When Mo5Si3 (I4/mcm) is measured, a = 9.648, c = 4.903 Å (tetragonal D8m (W5Si3 type), 300 K, powder XRD refinement). Within AM05, tetragonal Mo$_5$Si$_3$ is found to have a lattice constant a of 9.593 Å and a lattice constant c of 4.859 Å.